First-principles data

Formula & Symmetry & System & Method & Remark & Highest phonon wavenumber at q = 0 (without LO–TO splitting) [cm-1] & measured \\
\hline
HgCd$_{2}$ZnSe$_{4}$ & Pmm2, orthorhombic & - & r2SCAN & without LO-TO splitting & 204 & - \\
Ar & Pm-3n, cubic & at 6 gigapascals & vdW-DF2 & doubtful: the pseudopotential, basis or grid may have caused an error; without LO-TO splitting & 253 & - \\
Ba6PtAg & Amm2 & - & HSE06 & without LO-TO splitting & 92 & - \\
Cd5Cu & P-3m1 & - & PET-MAD-S 1.6 (machine-learned potential) & without LO-TO splitting & 183 & - \\
RhLaF$_{6}$ & R-3, rhombohedral & - & PBEsol & without LO-TO splitting & 598 & - \\
1T-PdS$_{2}$ & P-3m1, trigonal & in the PdSe$_{2}$ lattice & HSE06+D3(BJ) & without LO-TO splitting & 332 & PdS2 (Pbca): highest zone-centre phonon 482 cm⁻¹ (film, 10 nm, polarized Raman) \\
Cu$_{2}$SrBaS$_{2}$F$_{2}$ & P4mm, tetragonal & - & BEEF-vdW & without LO-TO splitting & 291 & - \\
AuCaSrSb & F-43m, cubic & - & PBEsol & without LO-TO splitting & 153 & - \\
AlRuBa$_{2}$O$_{6}$ & Fm-3m, cubic & +1.5% shear, axes [110] and [001] & SevenNet-l3i5 (machine-learned potential) & not the ground state; without LO-TO splitting & 681 & - \\
In$_{2}$AuAg & Amm2, orthorhombic & - & PET-OMat-S (machine-learned potential) & without LO-TO splitting & 143 & - \\
CdSc2S4 & P-42m & on the lattice of CdAl2S4 & r2SCAN & without LO-TO splitting & 416 & - \\
Ca$_{2}$NH & P-3m1, trigonal & - & r2SCAN & without LO-TO splitting & 785 & - \\
GeO$_{2}$ & I4/m, tetragonal & - & r2SCAN & without LO-TO splitting & 836 & GeO2 (rutile-type, P42/mnm): highest zone-centre phonon 873 cm⁻¹ (300 K, micro-Raman spectroscopy) \\
P$_{2}$SSe$_{2}$ & R-3m, rhombohedral & - & LDA & without LO-TO splitting & 384 & - \\
MgCaO2 & R-3m & - & LDA & without LO-TO splitting & 528 & - \\
Ga2AlSb3 & I-4m2 & +1.2% uniaxial strain along [100] & PBEsol & without LO-TO splitting & 324 & - \\